Formula & Symmetry & System & Functional & Remark & Result & experimental value \\
\hline
Cs3Rb2CuSb2 & R-3m & +3% shear strain between [0001] and [11-20] & r2SCAN meta-GGA & - & strain energy per atom 0.533 meV atom⁻¹; shearing stress (τ) 0.130 GPa & - \\
Sr2IrRuFe2Si4 & C222 & - & PET-OMat-S (machine-learned potential) & - & volume per atom 18 A^3/atom & - \\
Sr2LaNi & P4mm & - & DFT (PBEsol) & - & bulk resistivity at room temperature 92 μΩ·cm & - \\
NbW4 & I4/mmm & - & r2SCAN meta-GGA & - & volume per atom 16 A^3/atom & - \\
wolframite-type MgWO4 & P2/c & +1.6% biaxial strain in the (001) plane & DD-r²SCANH & - & calculated direct band gap 5.913 eV & unstrained MgWO4 (P2/c): band gap = 4.95 eV (77 K, excitation threshold of thermally stimulated luminescence) \\
FrPtF6 & R-3m & - & DFT (PBEsol) & - & B_0 10 GPa & - \\
Rh3Cd & P6_3/mmc & - & r2SCAN meta-GGA & - & bulk resistivity at room temperature 25 μΩ·cm & - \\
Ru3Cu2Ag & P3m1 & on the lattice of Ru3Ir2Ag & PBEsol+DMFT & - & largest long-lived d-shell local moment in the paramagnetic state 0.427 μ_B; maximum instantaneous local moment of a d shell 1.614 μ_B; QP mass enhancement 1.321 & - \\
In5AlN3P3 & P3m1 & +3.6% shear strain between [0001] and [1-100] & r2SCAN meta-GGA & - & DOS within ~0.4 eV of E_F 0.053 states/eV per atom; strain energy per atom 2.553 meV atom⁻¹; shearing stress (τ) 1.168 GPa & - \\
CoNi3Si8 & Pm-3m & - & SCAN & - & DOS within ~0.4 eV of E_F 0.150 states/eV per atom & - \\
Al2In2PAsSb2 & Cm & - & DFT-LDA & - & formation energy referenced to the Cm phases of In4PAsSb2 and Al4PAsSb2 10.08 meV atom⁻¹ & - \\
ScPd4CuGa2 & P4/mmm & - & DFT (PBEsol) & - & ΔH_f -0.7 eV per atom & - \\
8H-ZnS & P63mc & -3.6% biaxial strain in the (10-10) plane & MACE-MPA-0 (machine-learned potential) & without LO-TO splitting & highest optical phonon frequency at Γ 341 cm^-1 & unstrained ZnS (F-43m): highest zone-centre phonon = 277 cm⁻¹ (Raman scattering at room temperature) \\
Ag2PSe4 & I-42m & - & r²SCAN+rVV10+SOC & - & calculated VBM–CBM gap 0.0 eV & - \\
ordered InP0.875As0.125 & F-43m & - & HSE06 hybrid DFT & - & calculated VBM–CBM gap 1.2 eV & - \\
LiAgGa2Se4 & I-42m & on the lattice of LiAgGa2S4 & r2SCAN meta-GGA & without LO-TO splitting & highest optical phonon frequency at Γ 520 cm^-1 & - \\
ScAlSi & Cmcm & - & HSE06 hybrid DFT & - & calculated VBM–CBM gap 0.0 eV & - \\
AlBN2 & P3m1 & -0.5% biaxial strain in the (0001) plane & r2SCAN meta-GGA & without LO-TO splitting & highest optical phonon frequency at Γ 1024 cm^-1 & - \\
Zr2TiS3H3I3 & Cm & - & rev-vdW-DF2 & - & hole eff. mass (directional harmonic avg.) 1.354 m₀ & - \\
ScRhCuSi & F-43m & - & PET-OMAD-S (machine-learned potential) & - & modulus of rigidity (Hill average) 16.66 GPa; E_VRH 48.27 GPa; c11 169.7 GPa; c12 151.4 GPa; c44 24.84 GPa; Poisson's ratio ν_H in the Hill approximation 0.449 & - \\
Ba2Al2O5 & I-42m & - & r²SCAN+D3(BJ) & - & calculated VBM–CBM gap 3.1 eV & - \\
BeZn2O3 & Cmc2_1 & - & DFT (PBEsol) & - & ω_max(Γ) of the simulation cell 722.8 cm^-1; formation energy referenced to the P63mc phases of BeO and ZnO 19.17 meV atom⁻¹ & - \\
moganite (SiO2) & C2/c & +3% biaxial strain in the (100) plane & r2SCAN meta-GGA & - & static relative permittivity 4 & unstrained SiO2 (phase not stated): static permittivity = 3.9 \\
Hg6S3SeTe2 & C2/m & - & PET-OMat-S (machine-learned potential) & without LO-TO splitting & highest optical phonon frequency at Γ 206 cm^-1 & - \\